{"formula": "luberoite (Pt5Se4)", "xc": "revPBE+D3", "E_f [eV/atom]": -0.27, "experiment": "formation enthalpy -242.7 kJ/mol (monoclinic, 298 K)"}
{"formula": "Fe4O5", "sg": "Cmcm", "xc": "vdW-DF2", "volume per atom [Å³ per atom]": 10.5, "experiment": "volume 9.94 Å³/atom (diffraction)"}
{"formula": "aluminium tungstate", "sg": "Pbcn", "xc": "hybrid DFT (HSE06)", "remark": "the highest polar mode's", "zone-center TO phonon frequency [cm-1]": 1074}
{"formula": "mullite-type Bi2Fe4O9", "case": "geometry: r2SCAN+U", "xc": "LC-ωPBE", "theoretical energy band gap [eV]": 8.86, "experiment": "band gap 2.1 eV (approximate value)"}
{"formula": "Mn3Al2Si3O12", "sg": "Ia-3d", "xc": "rVV10", "E_f [eV/atom]": -2.55, "experiment": "formation enthalpy -5693.6 kJ/mol (spessartine, 298 K)"}
{"formula": "osmium tetraoxide", "sg": "C2/c", "xc": "r²SCANh", "theoretical Eg (direct) [eV]": 4.67}
{"formula": "SrAuSi3", "sg": "I4mm", "xc": "DFT (LDA)", "vL [km s⁻¹]": 4.92, "shear-wave speed [km s⁻¹]": 2.65, "Debye temperature [K]": 332, "experiment": "Debye temperature 410 K (polycrystal, calorimetric, low-temperature specific heat)"}
{"formula": "mullite-type BiMn2O5", "xc": "AM05, Reuss's bound, as under hydrostatic pressure", "bulk elastic modulus [GPa]": 143, "experiment": "bulk modulus 138 GPa (synchrotron powder XRD in diamond anvil cell)"}
{"formula": "spinel cobalt(II) chromite", "sg": "Fd-3m", "xc": "r²SCAN+rVV10, with HSE06's ε∞", "εs": 10.4}
{"formula": "demicheleite-(Cl) (BiSCl)", "sg": "Pnma", "xc": "DFT (LDA)", "volume per atom [Å³ per atom]": 24.1, "experiment": "volume 25.79 Å³/atom (diffraction)"}
{"formula": "hexagonal InGaO3", "sg": "P63/mmc", "xc": "revPBE", "E_f [eV/atom]": -1.54}
{"formula": "Tl6SI4", "sg": "P4/mnc", "xc": "r²SCAN-L", "E_f [eV/atom]": -0.70, "experiment": "formation enthalpy -595 kJ/mol (at 298 K, by electromotive force measurements)"}
{"formula": "anhydrous lithium hydroxide", "sg": "P4/nmm", "xc": "BEEF-vdW, with its ensemble's spread", "E_f [eV/atom]": -1.58, "experiment": "formation enthalpy -487.2 kJ/mol (tetragonal, 298 K)"}
{"formula": "BaMnO3", "sg": "P63mc", "xc": "RPBE", "remark": "of the electrons alone, at long wavelengths", "refractive index n": 2.32, "birefringence magnitude": 0.727}
{"formula": "indium trichloride", "sg": "C2/m", "xc": "BEEF-vdW", "lattice parameter along the a axis [angstrom]": 6.589, "b-axis length [angstrom]": 11.395, "c-axis length [angstrom]": 6.605, "β [degrees]": 109.16, "experiment": "a = 6.415, b = 11.09, c = 6.292 Å (229.99 K, X-ray diffraction, on the paper's own axes)"}
{"formula": "CdI2-type zirconium(IV) selenide", "xc": "DFT (r2SCAN)", "E_f [eV/atom]": -1.58}
{"formula": "Mg3Cd", "sg": "P63/mmc", "xc": "optB88-vdW", "E_f [eV/atom]": -0.08, "experiment": "formation enthalpy -22.6 kJ/mol for Mg3Cd (298 K)"}
{"formula": "ammonium chloride", "sg": "P-43m", "xc": "revTPSS", "bulk elastic modulus [GPa]": 23, "experiment": "NH4Cl (solid, Pm-3m): bulk modulus 19.1 GPa (single crystal, 298 K, from single-crystal elastic constants, cubic)"}
{"formula": "α-tricadmium diarsenide", "sg": "I4_1/acd", "xc": "PBE+D3", "E_f [eV/atom]": -0.03, "experiment": "formation enthalpy -56.01 kJ/mol, or -0.1161 eV/atom (emf of a molten-salt cell)"}
{"formula": "Sc5Si3", "sg": "P63/mcm", "xc": "HSEsol", "lattice parameter along the a axis [angstrom]": 7.819, "c-axis length [angstrom]": 5.772, "experiment": "a = 7.861, c = 5.812 Å (Mn5Si3 type)"}
{"formula": "B11 TiAg", "sg": "P4/nmm", "xc": "r²SCAN+D3", "lattice parameter along the a axis [angstrom]": 2.876, "c-axis length [angstrom]": 8.093, "experiment": "a = 2.903 Å"}
{"formula": "α-Fe2O3", "sg": "R-3c", "xc": "revTPSS", "isotropic shear modulus [GPa]": 77.0, "isotropic Young's modulus [GPa]": 203, "polycrystalline Poisson's ratio ν": 0.319, "C11 [GPa]": 305, "C12 [GPa]": 145, "C13 [GPa]": 128, "experiment": "shear modulus 93 GPa (trigonal, 293 K, polycrystal average from single-crystal data), Young's modulus 200 GPa (hematite, approximate), Poisson's ratio 0.28 (hematite, isotropic polycrystalline average), C11 355.9 GPa (single crystal, 298 K, ultrasonic)"}
{"formula": "CsCdAuS2", "sg": "Cmme", "xc": "DFT (r2SCAN)", "lattice parameter along the a axis [angstrom]": 6.669, "b-axis length [angstrom]": 14.118, "c-axis length [angstrom]": 6.115, "experiment": "a = 6.583, b = 14.055, c = 6.037 Å (diffraction, on the paper's own axes)"}
{"formula": "monoclinic trisodium hexafluoroaluminate", "xc": "r²SCAN+D3", "εs": 5.8, "experiment": "static permittivity 6 (bulk value)"}
{"formula": "FeGe(OH)6", "sg": "P1", "xc": "revPBE+D3", "remark": "D3 may have made this false", "bulk elastic modulus [GPa]": 83, "experiment": "FeGe(OH)6 (tetragonal stottite, P42/n): bulk modulus 78.4 GPa (single crystal, 300 K, high-pressure single-crystal X-ray diffraction)"}
{"formula": "GdAlO3 perovskite", "sg": "Pnma", "xc": "LAK", "C33 [GPa]": 393, "C44 [GPa]": 148, "C66 [GPa]": 160}
{"formula": "C15 NdPt2", "xc": "DFT-PBE", "lattice parameter along the a axis [angstrom]": 7.806, "experiment": "a = 7.694 Å (diffraction)"}
{"formula": "cubic boron monophosphide", "xc": "DFT-PBEsol", "ion-clamped dielectric constant": 9.30, "experiment": "electronic permittivity 8.6 (zincblende)"}
{"formula": "B20 iron monosilicide", "xc": "DFT (r2SCAN)", "lattice parameter along the a axis [angstrom]": 4.399, "experiment": "a = 4.488 Å (cubic)"}
{"formula": "chalcopyrite copper iron disulfide", "xc": "DFT (r2SCAN)", "remark": "the highest of several in any direction; with PBEsol+U's ε∞", "LO phonon frequency at Γ [cm-1]": 383}
{"formula": "rock-salt rubidium fluoride", "sg": "Fm-3m", "case": "at the r2SCAN geometry", "xc": "r²SCANh", "theoretical energy band gap [eV]": 7.33, "experiment": "band gap 10.3 eV (NaCl structure)"}
{"formula": "α-chromic oxide", "xc": "r²SCAN+rVV10", "remark": "the highest polar mode's", "zone-center TO phonon frequency [cm-1]": 625}